Compound  Symmetry  Case  Theory  Remark  Result  measured
MoTa2Te6  C2/m  -  vdW-DF2  doubtful  density of states within about 0.2 eV of the Fermi level 0.366 states/eV per atom  -
V2FeTeSe5  Cm  lattice parameters set to FeV2TeS5 values  r2SCAN+rVV10  -  density of states within about 0.2 eV of the Fermi level 0.240 states/eV per atom; spin polarisation near the Fermi level -8.15 %; largest spin moment on one atom 2.616 μB  -
CuPt6Zr  P4/mmm  -  HSE12s  -  density of states within about 0.2 eV of the Fermi level 0.636 states/eV per atom  -
In3Se  Imm2  -  GGA-PBEsol  doubtful: it relaxed to a cell whose proportions differ from the given one's by over 8%  density of states within about 0.2 eV of the Fermi level 0.320 states/eV per atom; mean Fermi velocity 8.943 10⁵ m/s  -
PbSiGe2  Pmm2  under biaxial strain of -0.75% in the (001) plane  rMS-RPBEl  -  density of states within about 0.2 eV of the Fermi level 0.084 states/eV per atom  -
PdIr3La2Si4  P-4m2  -  HSE  -  density of states within about 0.2 eV of the Fermi level 0.488 states/eV per atom  -
Mo2Ta2CN3  P3m1  uniaxial [0001] strain of +1%, laterally clamped  SCAN  -  density of states within about 0.2 eV of the Fermi level 0.315 states/eV per atom  -
AuPd3Fe  Cmcm  -  r²SCAN  -  density of states within about 0.2 eV of the Fermi level 0.484 states/eV per atom; spin polarisation near the Fermi level -46.50 %; largest spin moment on one atom 3.571 μB  -
TaPbSe2  P63/mmc  -  HSE  -  density of states within about 0.2 eV of the Fermi level 0.380 states/eV per atom  -
L10 CoPt  P4/mmm  -  PBEsol+SOC  -  density of states within about 0.2 eV of the Fermi level 1.149 states/eV per atom; largest spin moment on one atom 1.792 μB; largest orbital moment on one atom, in size 0.088 μB  ordered moment 1.7 μB (for Co, on a powder)
Fe3B2  P4/mbm  at p = 1.5 GPa  DFT-LDA  -  density of states within about 0.2 eV of the Fermi level 0.867 states/eV per atom; spin polarisation near the Fermi level -27.25 %; largest spin moment on one atom 1.720 μB  -
NiPt2Ta  I4/mmm  +2% [001] uniaxial strain  r²SCAN  -  density of states within about 0.2 eV of the Fermi level 0.396 states/eV per atom; mean Fermi velocity 5.195 10⁵ m/s; energy relative to the unstrained cell 4.596 meV/atom; uniaxial stress, positive in tension 5.146 GPa  -
YNiGe2  Cmcm  +2% biaxial strain in the (010) plane  r²SCAN  -  density of states within about 0.2 eV of the Fermi level 0.392 states/eV per atom; energy relative to the unstrained cell 4.556 meV/atom; mean in-plane stress, positive in tension 2.190 GPa  -
FeCo5Zn2  I4/mmm  -  MS-PBEl  -  density of states within about 0.2 eV of the Fermi level 0.429 states/eV per atom; spin polarisation near the Fermi level -24.15 %; largest spin moment on one atom 2.755 μB  -
Ag2Nb  P6/mmm  shear strain of +2.25% between the [0001] and [1-100] directions  GGA-PBEsol  -  density of states within about 0.2 eV of the Fermi level 0.315 states/eV per atom; mean Fermi velocity 5.037 10⁵ m/s; energy relative to the unstrained cell 1.081 meV/atom; shear stress 0.927 GPa  -
GaZn2La4  R-3m  -  WC  -  density of states within about 0.2 eV of the Fermi level 1.167 states/eV per atom  -